DFT results

At the DFT (r2SCAN) level, Rb₂Ga₂SeTe₃ [C2] shows a V/N of 36.2 Å^3/atom.
According to DFT (r2SCAN), MnRuNiAl [F4̄3m] (uniaxial strain ∥ [001]: +2.25%) has a magnetic moment per atom of 1.02 μB/atom.
At the r2SCAN+D3(BJ)-ATM level, BaSrCaF₆ [Imm2] shows a one-third of the trace of the high-frequency dielectric tensor of 2.231 and a long-wavelength refractive index n_∞ averaged over polarisation directions of 1.494. Experiment gives BaSrCaF6 (alloy, Fm-3m) a refractive index of 1.4458 (at 1539 nm, prism critical-angle refractometry).
According to AM05, Y₂GaCu₃O₆ [C2/m] has an effective mass of electrons of 0.67 m_0.
According to DFT-PBEsol, V2CGa [R-3m] (remark: without LO-TO splitting) has a top zone-centre optical mode of 732 cm-1.
At the optB86b-vdW level, LaCu2Si3 [P6/mmm] shows an enthalpy of formation of -0.31 eV atom⁻¹.
At the DFT (r2SCAN) level, Ge₇S₅Se₂ [R3̄m] shows an enthalpy of formation of -0.15 eV atom⁻¹.
According to DFT-PBEsol, BaCu₂GaS₄ [I4̄2m] has a bulk elastic modulus of 67 GPa.
At the QSGW level, CaGeAs₂O₈ [C2/m] shows a calculated band gap of 6.92 eV.
At the DFT (r2SCAN) level, Na₂AgTlBr₃Cl₃ [P1] shows a maximum zone-centre phonon frequency ω_max of the modelled cell of 205.4 cm-1 and an enthalpy of mixing ΔH_mix from the R3 end members Na₂AgTlCl₆ and Na₂AgTlBr₆ of 4.926 meV/atom.
At the PBEsol+D3(BJ) level, Cs₂Li₂MgZnS₄ [C222] shows a V/N of 22.0 Å^3/atom.
At the SevenNet-0 (machine-learned potential) level, Ir₃Cu [P4/mmm] shows a V/N of 14.3 Å^3/atom.
At the SCAN level, L12 AuNi₃ (using the AuCu₃ cell parameters) shows a density of states within about 0.2 eV of the Fermi energy of 1.568 states/eV per atom, a mean Fermi velocity ⟨v_F⟩ of 2.180 10⁵ m/s, a spin polarization P close to the Fermi level of -78.70 % and a highest spin magnetic moment among all atomic sites of 0.778 μB.
According to PBEsol+D3, Na₂BaSrAs₂ [P4̄m2] has a min. optical phonon freq. at Γ (imag. as negative) of 60.80 cm-1.
At the DFT-PBEsol level, Ta4WCr [P4/mmm] shows a V/N of 16.2 Å^3/atom.
According to rev-vdW-DF2, SrCu2Te2 [I4/mmm] (+2.4% uniaxial strain along [100], other dimensions held) (remark: without LO-TO splitting) has a top zone-centre optical mode of 134 cm-1.
According to r2SCAN+rVV10, LiCrSe₂ [R3m] has an effective mass of electrons of 0.63 m_0.
According to HISS+SOC, Na2PbBr4 [Cmmm] has a calculated band gap of 3.83 eV.
According to SevenNet-0 (machine-learned potential), Mg7ZnSn4 [P-43m] has a V/N of 25.9 Å^3/atom.
At the B1WC level, Ca2Cd3Se4Te [Cm] shows a calculated band gap of 1.51 eV.
At the PET-MAD-S 1.6 (machine-learned potential) level, HfZr₂Se₆ [R3̄] (remark: doubtful: it includes the strain energy of another functional's geometry) shows an enthalpy of formation of -1.56 eV atom⁻¹.
At the PET-OMAD-S (machine-learned potential) level, Zr₂Si₂TeSe [P4mm] ((110) biaxial strain, ε_∥ = +2%, ε_⊥ = 0) shows a min. optical phonon freq. at Γ (imag. as negative) of 84.80 cm-1.
According to PET-OMat-S (machine-learned potential), MgZr3Pt2PdAl2 [Amm2] has a bulk elastic modulus of 129 GPa.
At the DFT (r2SCAN) level, Cd4ZnSeTe4 [I-4m2] (-0.75% biaxial strain in the (001) plane) shows a min. optical phonon freq. at Γ (imag. as negative) of 29.32 cm-1.